DFT results

CuAl3 [C2/m]; r2SCAN; volume: 15 Å³ per atom
NaLaSeTe [R3m]; PET-MAD-S 1.6 (machine-learned potential); shear modulus (Hill average): 20.09 GPa; Young's modulus (Hill average): 49.77 GPa; elastic constant C11: 69.84 GPa; elastic constant C12: 21.05 GPa; elastic constant C13: 17.02 GPa; elastic constant C33: 43.74 GPa
In2GaSb3S9, free-standing 2D crystal; PBEsol (remark: doubtful); ionization energy: 5.6 eV
hexagonal BN [P-6m2], (0001) in-plane biaxial strain of +4.5%; LDA; energy relative to the unstrained cell: 109.6 meV/atom; mean in-plane stress, positive in tension: 42.67 GPa
Sr2AuC [Cmcm]; r2SCAN; volume: 25 Å³ per atom
tetragonal In3PSb2 [I-4m2], (001) in-plane biaxial strain of +1%; B3LYP; calculated smallest direct gap: 0.277 eV
gallium selenide GaSe, free-standing 2D crystal; r²SCAN+D3(BJ); ionization energy: 6.1 eV
trigonal Ge3Zr2HfO9 [P-3m1]; MACE-MPA-0 (machine-learned potential); lowest optical phonon at the zone centre (negative if imaginary): -206.9 cm⁻¹
TiW [P21/m], +1.5% biaxial strain in the (001) plane, other dimensions held; PET-MAD-S 1.6 (machine-learned potential); lowest optical phonon at the zone centre (negative if imaginary): 127.6 cm⁻¹
fluorite ZrO2, at a pressure of 12 GPa; PBEsol; volume: 10 Å³ per atom; vs experiment: ZrO2 (Fm-3m) at ambient pressure: volume 10.99 Å³/atom (diffraction)
rhombohedral MgGeN2 [R-3m]; PBE+D2; hole mass (harmonic mean over directions): 0.702 m_e
trigonal niobium tungsten sulfide NbWS4 [P-3m1]; PBE+D3(BJ); formation energy: -1.0 eV per atom
h-MgO [P63/mmc], uniaxial ε_[0001] = +2.25%, ε⊥ = 0; GW (G₀W₀@PBE); calculated band gap: 5.3 eV; vs experiment: unstrained MgO (Fm-3m): band gap 8.0 eV (probably optical gap)
monoclinic ZrGePbO6 [P2]; HSE06@PBE; calculated band gap: 3.9 eV
cubic Fe [Fm-3m]; PBE (remark: doubtful); bulk modulus: 284 GPa; vs experiment: Fe (body-centered cubic, Im-3m): bulk modulus 166.4 GPa (ultrasonic)
monoclinic Fe-Co-Ni compound Fe4CoNi [Pm], +2.25% [100]/[010] shear strain; PET-OMat-S (machine-learned potential); energy relative to the unstrained cell: 1.165 meV/atom; shear stress: 1.447 GPa